With r2SCAN, we obtain for CsTlI2 (space group R3m) (remark: without LO-TO splitting) an ω_max(Γ) of 69 cm-1.

Calculations on LiNaMoS4 (space group I-4) with r2SCAN (remark: without LO-TO splitting) yield an ω_max(Γ) of 476 cm-1.

Calculations on MgZnS2 (space group R3m) with PBEsol (remark: without LO-TO splitting) yield an ω_max(Γ) of 362 cm-1.

With r2SCAN, we obtain for BaCaAsBr (space group R-3m) (remark: without LO-TO splitting) an ω_max(Γ) of 208 cm-1.

Calculations on Zr4CN3 (space group Pm-3m) with PBEsol (remark: without LO-TO splitting) yield an ω_max(Γ) of 543 cm-1.

With r2SCAN, we obtain for NaGaSTe (space group Cc) (remark: without LO-TO splitting) an ω_max(Γ) of 358 cm-1.

Calculations on CS2 (carbon disulphide) (space group R-3c) with PET-OMAD-S+D3(BJ) (machine-learned potential) (remark: without LO-TO splitting) yield an ω_max(Γ) of 1562 cm-1. Measurements on CS2 (Cmce) find a highest zone-centre phonon of 1530 cm⁻¹ (ATR infrared).

With PET-OMat-S (machine-learned potential), we obtain for Sc2InS (space group R-3m) (remark: without LO-TO splitting) an ω_max(Γ) of 342 cm-1.

With PBEsol, we obtain for Ba2RuZnO6 (space group Fm-3m) (uniaxial strain ε = +2% along [111]) (remark: not the ground state; without LO-TO splitting) an ω_max(Γ) of 708 cm-1.

With HISS, we obtain for Ba2CaSbBr2Cl (space group P4/mmm) (remark: without LO-TO splitting) an ω_max(Γ) of 160 cm-1.

Calculations on SrCdBiF (space group P4/nmm) (uniaxial strain ε = +1% along [110]) with PET-OMat-S (machine-learned potential) (remark: without LO-TO splitting) yield an ω_max(Γ) of 213 cm-1.

Calculations on Y3S2 (space group R-3m) with HSE06 (remark: without LO-TO splitting) yield an ω_max(Γ) of 296 cm-1.